How well do first-principles methods describe Gd2TeO6 (P212121)?

Volume
- calculated, r²SCAN: 13.67 Å³/atom
- calculated, HSE06: 13.66 Å³/atom
- measured: 13.61 Å³/atom (diffraction)